Within GFN1-xTB (tight binding), zinc-blende GaN (8 GPa) is found to have a volume per atom of 12.0 A^3/atom. Experiment gives GaN (P63mc) at ambient pressure a volume of 11.52 Å³/atom (diffraction).
cinnabar-type HgTe was studied in DFT (r2SCAN), where its volume per atom equals 32.8 A^3/atom. Measurements on HgTe (F-43m) find a volume of 33.70 Å³/atom (diffraction).
tetragonal Ag₂LiAsSe₄ in I4̄ was studied in DFT (r2SCAN), where its volume per atom equals 25.2 A^3/atom.
Within DFT (r2SCAN), tetragonal V₄MoC₄ in I4/m is found to have a volume per atom of 10.0 A^3/atom.
C40 VSi2 in P6422 was studied in DFT-PBEsol, where its volume per atom equals 12.4 A^3/atom. Experimentally, it has a volume of 12.82 Å³/atom (diffraction).
Within r2SCAN+D3(BJ), rhombohedral MgTe in R3̄m (-1% axial strain in the [112̄0] direction) is found to have a volume per atom of 32.7 A^3/atom. Experiment gives unstrained MgTe (P63mc) a volume of 32.42 Å³/atom (diffraction).
Within PBEsol+D3(BJ), hexagonal RbAgS in P6₃/mmc is found to have a volume per atom of 24.9 A^3/atom.
Within r2SCAN+rVV10, tetragonal RuNiCu in I4mm is found to have a volume per atom of 11.8 A^3/atom.
tetragonal Mg₂PbZnSe₄ in I4̄2m was studied in HISS+SOC, where its volume per atom equals 28.0 A^3/atom.
Within r2SCAN+rVV10, tetragonal In₄AlP₄As in I4̄m2 is found to have a volume per atom of 24.9 A^3/atom.
TiTaSnSe6 in P3m1 was studied in vdW-DF-cx, where its volume per atom equals 22.7 A^3/atom.
Within BEEF-vdW, zinc-blende HgSe in F4̄3m is found to have a volume per atom of 31.9 A^3/atom. When it is measured, the volume is 27.98 Å³/atom (diffraction).
Within PET-MAD-S 1.6 (machine-learned potential), orthorhombic Cs₂Ag₂TiS₄ in C222 is found to have a volume per atom of 28.2 A^3/atom. Experiment gives Cs2Ag2TiS4 (P42/mcm) a volume of 27.35 Å³/atom (153 K, diffraction).
hexagonal Hf₆PtAl₂ in P6̄2m was studied in vdW-DF3-opt2, where its volume per atom equals 19.8 A^3/atom.
Within DFT (r2SCAN), NiO in P42/mmc is found to have a volume per atom of 9.7 A^3/atom. As measured, NiO (Fm-3m) has a volume of 9.08 Å³/atom (diffraction).
Within MS-PBEl, HfRu2P2 in I4/mmm is found to have a volume per atom of 14.4 A^3/atom.
Within rMS-RPBEl, tetragonal Ti₂IrB₂ in P4/mbm is found to have a volume per atom of 11.1 A^3/atom.
Within hybrid DFT (HSE06), cubic Fe₃Si in Fm3̄m (-1.6% axial strain in the [001] direction) is found to have a volume per atom of 12.3 A^3/atom. When unstrained Fe3Si (Fm-3m) is measured, the volume is 11.34 Å³/atom (diffraction).
Within PET-OMAD-S+D3(BJ) (machine-learned potential), SiC in Cmmm (at 8 GPa) is found to have a volume per atom of 13.0 A^3/atom. In the lab, SiC (24-layer polytype, R3m) at ambient pressure shows a volume of 10.37 Å³/atom (diffraction).
trigonal GaAl₂PN₂ in P3m1 was studied in DFT-PBEsol, where its volume per atom equals 13.6 A^3/atom.
Within DFT (r2SCAN), Ca3Al2As4 in C2/c (+1.2% biaxial strain in the (010) plane) is found to have a volume per atom of 24.6 A^3/atom.
Within DFT (r2SCAN), rhombohedral RbZn₂BO₃Cl₂ in R32 (1.5 GPa) is found to have a volume per atom of 20.6 A^3/atom.
Within DFT (r2SCAN), orthorhombic CdV₂O₆ in Amm2 is found to have a volume per atom of 17.1 A^3/atom. In the lab, CdV2O6 (C2/m) shows a volume of 12.01 Å³/atom (diffraction).
Within MACE-MPA-0+D3(BJ) (machine-learned potential), rhombohedral As₄Se₃ in R3̄m (3 GPa) is found to have a volume per atom of 21.1 A^3/atom.
Within DFT (LDA), trigonal CaSr₅As₄ in P3̄m1 is found to have a volume per atom of 29.8 A^3/atom.
orthorhombic GeS in Pnma was studied in r2SCAN+rVV10, where its volume per atom equals 21.1 A^3/atom. In experiments on GeS (Pnma), the volume is 20.48 Å³/atom (diffraction).
trigonal ScGa₄AlN₆ in P3m1 was studied in OFR2, where its volume per atom equals 11.7 A^3/atom.
trigonal CuO in P3m1 was studied in DFT (r2SCAN), where its volume per atom equals 11.1 A^3/atom. When CuO (C2/c) is measured, the volume is 10.11 Å³/atom (diffraction).
TiPS in P4/nmm was studied in optB86b-vdW, where its volume per atom equals 14.7 A^3/atom.
Within rVV10, PtAu2Cu4 in I4/mmm is found to have a volume per atom of 16.2 A^3/atom.
orthorhombic Cs₂Li₄BiSb in Pmm2 was studied in r2SCAN+D4, where its volume per atom equals 32.5 A^3/atom.
Within MACE-MPA-0 (machine-learned potential), ZrW2Mo2C5 in P3m1 is found to have a volume per atom of 10.8 A^3/atom.